Computed values

CeOS (F-43m); r2SCAN meta-GGA (remark: doubtful); average electron effective mass 3.31 m₀
Sc5InN6 (C2/m); PET-MAD-S 1.6+D3(BJ) (machine-learned potential) (remark: without LO-TO splitting); highest phonon wavenumber at q = 0 (without LO–TO splitting) 664 cm⁻¹
CsCl-type HgMn (Pm-3m, No. 221); SevenNet-l3i5 (machine-learned potential) (remark: not the ground state; without LO-TO splitting); highest phonon wavenumber at q = 0 (without LO–TO splitting) 80 cm⁻¹
Ba2CdHgO4 (P4/mmm, No. 123); SevenNet-l3i5 (machine-learned potential); bulk modulus K 50 GPa
Al2GaInS6 (P-3m1, No. 164); MACE-MPA-0 (machine-learned potential); ΔHf -0.70 eV atom⁻¹
Hg3Mg5S4Se4 (R3m, No. 160), biaxially strained by -3% in the (0001) plane; DFT (PBE); mean atomic volume 25.4 Å^3/atom
CdHgSSe (P3m1); PET-OMat-S (machine-learned potential); stiffness matrix element C44 13.66 GPa; Hill-averaged Poisson ratio 0.349; longitudinal sound velocity vl (polycrystalline) 3.295 km/s; polycrystalline transverse sound velocity 1.587 km/s; elastic-constant Debye temperature TD 174.0 K
MoReS2Te2, sheet; DFT (PBEsol); lattice parameter a 3.236 Å; length of lattice vector b 5.725 Å; mean distance to the closest neighbouring atom 2.480 Å; height difference Δz between the highest and lowest atoms 3.607 Å
1T-hafnium(IV) sulfide (P-3m1, No. 164), +2% [1-100] uniaxial strain, lateral dimensions fixed; PBE+D3(BJ) (remark: without LO-TO splitting); highest phonon wavenumber at q = 0 (without LO–TO splitting) 325 cm⁻¹; vs observed: unstrained HfS2 (1T, P-3m1): highest zone-centre phonon 337.4 cm⁻¹ (single crystal, 300 K, Raman scattering)
simple cubic elemental silicon; DFT (PBEsol); near-Fermi-level density of states (DOS, window half-width ≈ 0.2 eV) 0.423 states/eV per atom; average band velocity magnitude at EF 13.20 10⁵ m/s
TiCuBi (P63/mmc); vdW-DF; total magnetic moment per atom 0.35 μ_B/atom
S2WZr (Pmm2, No. 25), -1% axial strain in the [010] direction; DFT (PBE); mean atomic volume 16.0 Å^3/atom
AlB3N4 (Pm, No. 6), applied [100]–[010] shear of +1.8%; PBE0@PBE; computed minimum direct energy gap 5.711 eV
GaInSb2 (Cm, No. 8), Cm ordered phase, 54% dissimilar pairs; rSCAN; computed bandgap 0.00 eV; vs observed: Ga0.5In0.5Sb (alloy, F-43m): band gap 0.43 eV
BrNaPSc (R3m, No. 160); DFT (PBE); softest optical mode frequency at q = 0 (negative if unstable) 68.80 cm⁻¹; average electronic part of the relative permittivity 6.536; polarization-averaged long-wavelength refractive index 2.557; refractive index difference ne − no -0.587
Mg2Pb3S3Se2 (R3m, No. 160); PET-OMat-S (machine-learned potential); mean atomic volume 24.3 Å^3/atom